Calculations on GeSi2N4 (space group Cc, monoclinic) (ε_biax = +1% in the (010) plane) with PBE yield a lattice parameter a of 6.667 Å, a b-axis lattice constant of 9.368 Å, a lattice constant c of 5.797 Å, a theoretical density of 4.137 g/cc, a mean nearest-neighbour distance of 1.776 Å and a distance from germanium to the closest atom in its first coordination shell of 1.850 Å.

Calculations on Mo2S3Se (space group P21/m) with MACE-MPA-0+D3(BJ) (machine-learned potential) yield a formation energy from the elements of -0.91 eV per atom.

With optB88-vdW, we obtain for ZrMoS4 (space group P2/m) (at 4 GPa) a density of states within about 0.2 eV of the Fermi energy of 0.613 states/eV per atom.

With r2SCAN, we obtain for a sheet of HfSSe (on the lattice of PtSSe) an ionization energy of 5.88 eV.

In experiments on HfZrSi2O8 (alloy, I41/amd), the highest zone-centre phonon is 1014 cm⁻¹ (Raman spectroscopy). Calculations on HfZrSi2O8 (space group I-4, tetragonal) with PBE (remark: without LO-TO splitting) yield a maximum zone-center phonon frequency (no LO-TO splitting) of 857 1/cm.

Calculations on LiMgPdAu (space group F-43m) with PET-OMat-S (machine-learned potential) (remark: without LO-TO splitting) yield a maximum zone-center phonon frequency (no LO-TO splitting) of 343 1/cm.

Calculations on Cd2Sc2InGaO8 (space group C2/m, monoclinic) (ε_biax = -2% in the (010) plane) with PBE yield an electron effective mass m* of 0.26 m0.

Calculations on β′-MgAg with PBEsol (remark: without LO-TO splitting) yield a maximum zone-center phonon frequency (no LO-TO splitting) of 208 1/cm.

With SCAN, we obtain for K2PdCl4 (space group P4/mmm, tetragonal) (+1.5% biaxial (001) strain at constant perpendicular cell length) a strain-induced change in total energy of 1.091 meV/atom and an average in-plane normal stress (+ tensile, − compressive) of 0.561 GPa.

Calculations on Pb2LaTaO6 (space group R-3, rhombohedral) with PBE yield a calculated direct gap Eg,dir of 2.838 eV.

With LDA, we obtain for a two-dimensional (2D) nanosheet of SnMoSe4 (+1.6% in-plane uniaxial strain perpendicular to the shortest lattice vector) a calculated bandgap of 0.00 eV.

Calculations on SnWS3Se (space group Ima2, orthorhombic) with SevenNet-0 (machine-learned potential) (remark: without LO-TO splitting) yield a maximum zone-center phonon frequency (no LO-TO splitting) of 316 1/cm.

With MACE-MPA-0 (machine-learned potential), we obtain for Co2RuNi (space group P-6m2, hexagonal) (remark: not the ground state) a Hill shear modulus of 108.8 GPa, an E_Hill of 279.0 GPa, an elastic modulus C11 of 382.9 GPa, an elastic modulus C12 of 160.9 GPa, an elastic modulus C13 of 118.1 GPa and an elastic modulus C33 of 371.2 GPa.

With LDA, we obtain for WMoSe2Te2 (space group P21/m, monoclinic) (remark: doubtful: it includes the strain energy of another functional's geometry) a formation energy from the elements of -0.37 eV per atom.

With PBE, we obtain for TiMoN2 (space group P-3m1, trigonal) (+2% strain applied along the [1-100] axis) a cell volume per atom of 10.0 Å³ per atom.

Calculations on MgTlH3 (space group Pm-3m) (+2% biaxial strain in the (110) plane) with LDA yield a calculated bandgap of 0.66 eV.